Calculated properties

With GW (G0W0 from PBEsol), we obtain for L10 NbIr (uniaxial strain ε = -2% along [001]) a density of states within about 0.2 eV of the Fermi energy of 0.778 states/eV per atom and an avg. Fermi velocity v_F of 6.310 10⁵ m/s.
Calculations on rhombohedral K4NiP2 [R-3m] (at the lattice parameters of K4PtP2) with HSE06 yield a calculated band gap of 1.6 eV.
Calculations on orthorhombic magnesium silicon nitride [Pna21] (external pressure of 2 GPa) with GGA-PBEsol yield an electron effective mass of 0.36 mₑ.
With PET-OMat-S (machine-learned potential), we obtain for CuMgSe2 [Cmc21] a Voigt–Reuss–Hill shear modulus of 10.55 GPa, a polycrystalline Young's modulus (Hill) of 29.66 GPa, a Poisson's ratio (Hill) of 0.405, a longitudinal sound velocity v_l (polycrystalline) of 3.806 km s⁻¹, a polycrystalline shear wave velocity of 1.518 km s⁻¹ and a Θ_D (elastic) of 181.9 K.
With r²SCAN, we obtain for orthorhombic Hf3NbCN2 [Imm2] (uniaxial strain ε = +0.5% along [001]) a longest C bond length in the first coordination shell of 2.300 Å and a mean ε_trans of -0.113 %.
With r²SCAN, we obtain for hexagonal SrZnSn [P-6m2] (remark: doubtful) an avg. Fermi velocity v_F of 4.403 10⁵ m/s.
With MACE-MPA-0 (machine-learned potential), we obtain for rhombohedral Ru3Co2Ag5 [R-3m] a frequency of the lowest Γ-point optical mode (negative values denote imaginary frequencies) of 48.62 cm^-1.
Calculations on monoclinic Au3Ag4In2 [C2/m] with HSE06 yield a heat of formation of -0.1 eV atom⁻¹.
With PBEsol+DMFT, we obtain for Ta3TiMn8Ga4 [Pm-3m] a long-time d-shell moment in the paramagnet (maximum over sites) of 1.092 μ_B, a largest instantaneous d-shell moment m_inst of 2.195 μ_B and a quasiparticle mass renormalization of 2.287.
With MACE-MPA-0 (machine-learned potential), we obtain for orthorhombic La3SiN [Cmcm] (remark: doubtful: it relaxed to a cell whose proportions differ from the given one's by over 8%) a V/N of 25 Å^3/atom.
With PBE0@PBE, we obtain for monoclinic MgZn7O8 [Cm] a calculated band gap of 3.6 eV.
Calculations on alpha-tin [Fd-3m] with PET-OMat-S (machine-learned potential) yield a bulk modulus of 34 GPa. In the lab, it shows a bulk modulus of 43 GPa (diamond cubic (alpha)).
Calculations on tetragonal K3RhO4 [I4/mmm] with MACE-MPA-0 (machine-learned potential) yield a Voigt–Reuss–Hill shear modulus of 16.08 GPa, a polycrystalline Young's modulus (Hill) of 41.88 GPa, an elastic constant C11 of 84.33 GPa, an elastic constant C12 of 43.11 GPa, an elastic constant C13 of 13.85 GPa and an elastic constant C33 of 41.11 GPa.
Calculations on monoclinic Na2ScSbS4 [P2/m] with PET-OMat-S (machine-learned potential) yield a Voigt–Reuss–Hill shear modulus of 28.58 GPa, a polycrystalline Young's modulus (Hill) of 70.94 GPa, a Poisson's ratio (Hill) of 0.241, a longitudinal sound velocity v_l (polycrystalline) of 5.088 km s⁻¹, a polycrystalline shear wave velocity of 2.972 km s⁻¹ and a Θ_D (elastic) of 350.9 K.
With HSE06+D3, we obtain for orthorhombic C4H10N2O2 [Pnma] a V/N of 9 Å^3/atom. Experimentally, it has a volume of 10.03 Å³/atom (293 K, diffraction).
With vdW-DF-C09, we obtain for monoclinic LiAlO2 (lithium metaaluminate) [Cm] a calculated band gap of 3.6 eV.
With r²SCAN, we obtain for tetragonal CrPd6In [P4/mmm] (uniaxial strain ε = +1.5% along [100]) a density of states within about 0.4 eV of the Fermi energy of 0.819 states/eV per atom and a maximum local spin moment of 3.392 μ_B.
Calculations on monoclinic C7H4Br2O [P21/m] ((010) plane strained biaxially by +1.5%) with r2SCAN+D3(BJ) yield a harmonic mean of the directional hole effective masses of 1.336 mₑ, an elastic strain energy of 0.482 meV per atom and an average in-plane stress (tensile positive) of 0.415 GPa.
Calculations on rhombohedral CdLa2MnO6 [R-3] with HLE17 yield a calculated band gap of 1.9 eV.
With LDA, we obtain for tetragonal Ni2CuSn [P4/mmm] a V/N of 12 Å^3/atom. In the lab, Ni2CuSn (Fm-3m) shows a volume of 13.05 Å³/atom (diffraction).
Calculations on monoclinic HfNi3Si4 [Pm] ((010) plane strained biaxially by -4.5%) with MS2 yield a density of states within about 0.2 eV of the Fermi energy of 0.455 states/eV per atom.
With r²SCAN, we obtain for monoclinic Co3RuAg6Cu6 [Pm] (uniaxial strain ε = -0.5% along [100]) a net magnetization of 0.4 Bohr magnetons per atom.
Calculations on tetragonal Co4PtFe4 [I4/mmm] with MACE-MPA-0 (machine-learned potential) yield a bulk modulus of 169 GPa.
Calculations on rhombohedral Sr3B2O6 [R-3c] with r²SCAN yield an elastic constant C33 of 79.86 GPa, an elastic constant C44 of 15.83 GPa, a Poisson's ratio (Hill) of 0.339, a longitudinal sound velocity v_l (polycrystalline) of 5.374 km s⁻¹, a polycrystalline shear wave velocity of 2.654 km s⁻¹ and a Θ_D (elastic) of 372.2 K.